Calculated properties

Q: What does r²SCAN give for MnCo2Zn4 (space group R-3m) (cell parameters taken from MnCo2Al4)?
A: The density of states within about 0.2 eV of the Fermi level is 0.446 states/eV per atom, the spin polarisation near the Fermi level is -24.85 % and the largest spin moment on one atom is 3.595 μB.

Task: estimate the HSEsol result for monoclinic tungsten diphosphide.
Answer: density of states within about 0.2 eV of the Fermi level 0.159 states/eV per atom

Task: estimate the LDA result for Ru5Ag3 (space group Amm2).
Answer: density of states within about 0.2 eV of the Fermi level 1.085 states/eV per atom

Q: What does HSE06 give for TiNb5 (space group Cmmm)?
A: The density of states within about 0.2 eV of the Fermi level is 1.101 states/eV per atom, the shear modulus (Hill average) is 39.62 GPa, the Young's modulus (Hill average) is 110.3 GPa, the Poisson's ratio (Hill average) is 0.392, the longitudinal speed of sound in a polycrystal is 5.264 km/s and the transverse speed of sound in a polycrystal is 2.223 km/s.

Task: estimate the HSE06 result for NbPt2SSe5 (space group P3m1).
Answer: density of states within about 0.2 eV of the Fermi level 0.164 states/eV per atom

Q: What does MS2 give for ZrRu2Sb (space group P4/mmm)?
A: The density of states within about 0.2 eV of the Fermi level is 0.369 states/eV per atom and the mean Fermi velocity is 4.383 10⁵ m/s.

Task: estimate the r2SCAN+SOC result for ScPtNiCu (space group Pmmm).
Answer: density of states within about 0.2 eV of the Fermi level 0.216 states/eV per atom and mean Fermi velocity 3.994 10⁵ m/s

Task: estimate the r2SCAN+D3(BJ) result for zinc-blende SnGe (1 GPa).
Answer: density of states within about 0.2 eV of the Fermi level 0.011 states/eV per atom

Task: estimate the HSE03 result for IrPt (space group I41/amd).
Answer: density of states within about 0.2 eV of the Fermi level 0.885 states/eV per atom and mean Fermi velocity 5.329 10⁵ m/s

Q: What does TM give for Co2FeAl (space group P4/mmm)?
A: The density of states within about 0.2 eV of the Fermi level is 0.302 states/eV per atom, the mean Fermi velocity is 4.732 10⁵ m/s, the spin polarisation near the Fermi level is 44.09 % and the largest spin moment on one atom is 2.743 μB.
When CoFe0.5Al0.5 (Pm-3m) is measured, the ordered moment is 2.68 μB (film, 10 nm, for Fe, 300 K, XMCD sum rules).

Q: What does LDA give for InB4NSb4 (space group R3m)?
A: The density of states within about 0.2 eV of the Fermi level is 0.063 states/eV per atom.

Q: What does N12 give for molybdenum monoarsenide (space group P-6m2)?
A: The density of states within about 0.2 eV of the Fermi level is 0.430 states/eV per atom and the mean Fermi velocity is 5.705 10⁵ m/s.

Q: What does r2SCAN+rVV10 give for SnReS4 (space group R3m)?
A: The density of states within about 0.2 eV of the Fermi level is 0.344 states/eV per atom.

Task: estimate the r²SCAN result for Ir2RhAl3 (space group Cmmm) (biaxially strained by +2% in the (001) plane, cell otherwise fixed).
Answer: density of states within about 0.2 eV of the Fermi level 0.353 states/eV per atom, energy relative to the unstrained cell 17.44 meV/atom and mean in-plane stress, positive in tension 9.778 GPa

Task: estimate the SCAN result for Ta2WMoP4 (space group P3m1).
Answer: density of states within about 0.2 eV of the Fermi level 0.412 states/eV per atom

Task: estimate the mBEEF result for Au5In (space group C2/m).
Answer: density of states within about 0.2 eV of the Fermi level 0.291 states/eV per atom

Task: estimate the LDA result for L12 ZrPt3 (space group Pm-3m) ((001) in-plane biaxial strain of +0.75%).
Answer: density of states within about 0.2 eV of the Fermi level 0.149 states/eV per atom, energy relative to the unstrained cell 1.901 meV/atom and mean in-plane stress, positive in tension 2.779 GPa

Task: estimate the HSE06 result for Pd5Zn (space group Cmmm).
Answer: density of states within about 0.2 eV of the Fermi level 0.613 states/eV per atom

Q: What does HSE12 give for ZnTi (space group P-6m2)?
A: The density of states within about 0.2 eV of the Fermi level is 0.463 states/eV per atom.

Task: estimate the BEEF-vdW result for PbOsF6 (space group R-3).
Answer: density of states within about 0.2 eV of the Fermi level 0.731 states/eV per atom, spin polarisation near the Fermi level -100 % and largest spin moment on one atom 1.586 μB

Q: What does HSE06 give for Y2In (space group P63/mmc)?
A: The density of states within about 0.2 eV of the Fermi level is 1.058 states/eV per atom.

Q: What does PBEsol give for CaScAs (space group P4/nmm)?
A: The density of states within about 0.2 eV of the Fermi level is 1.007 states/eV per atom, the shear modulus (Hill average) is 40.89 GPa, the Young's modulus (Hill average) is 99.43 GPa, the elastic constant C11 is 108.5 GPa, the elastic constant C12 is 32.44 GPa and the elastic constant C13 is 33.32 GPa.

Q: What does r²SCAN give for LaPtSi (space group I41md) ((001) in-plane biaxial strain of -1%)?
A: The density of states within about 0.2 eV of the Fermi level is 0.574 states/eV per atom, the energy relative to the unstrained cell is 2.235 meV/atom and the mean in-plane stress, positive in tension is -1.585 GPa.

Q: What does r²SCAN give for Hf2MgN (space group Cmcm)?
A: The density of states within about 0.2 eV of the Fermi level is 0.473 states/eV per atom.